Calculated properties

HfNbRuZn in I4/mmm by DFT (PBEsol) (remark: without LO-TO splitting) -> maximum zone-center phonon frequency (no LO-TO splitting) 217 cm-1
monoclinic Zn2HgSbI3 in Pm by DFT (PBEsol) (remark: without LO-TO splitting) -> maximum zone-center phonon frequency (no LO-TO splitting) 223 cm-1
cubic perovskite SrFeO3 in Pm-3m, +4.5% uniaxial strain along [001] by vdW-DF (remark: without LO-TO splitting) -> maximum zone-center phonon frequency (no LO-TO splitting) 509 cm-1; vs lab value: unstrained SrFeO3 (cubic perovskite, Pm-3m): highest zone-centre phonon = 559 cm⁻¹ (300 K, far-infrared ellipsometry)
orthorhombic zirconium monogermanide (ZrGe) in Cmcm, +3% biaxial strain parallel to (001), zero out-of-plane strain by hybrid DFT (HSE06) (remark: without LO-TO splitting) -> maximum zone-center phonon frequency (no LO-TO splitting) 238 cm-1
α-germanium(II) selenide in Pnma, (001) in-plane biaxial strain of -0.5% by r²SCAN+rVV10 (remark: without LO-TO splitting) -> maximum zone-center phonon frequency (no LO-TO splitting) 237 cm-1; vs lab value: unstrained GeSe (gamma, hexagonal layered, P63mc): highest zone-centre phonon = 269 cm⁻¹ (Raman spectroscopy)
hexagonal titanium (Ti) in P6/mmm, +1.5% axial strain along [0001] at fixed cross-section by DFT (PBEsol) (remark: without LO-TO splitting) -> maximum zone-center phonon frequency (no LO-TO splitting) 218 cm-1
rhombohedral InAsO2 in R-3m by SevenNet-l3i5 (machine-learned potential) (remark: without LO-TO splitting) -> maximum zone-center phonon frequency (no LO-TO splitting) 476 cm-1
Cd3HgSTe3 in Pm, at 3 GPa by DFT (PBEsol) (remark: without LO-TO splitting) -> maximum zone-center phonon frequency (no LO-TO splitting) 271 cm-1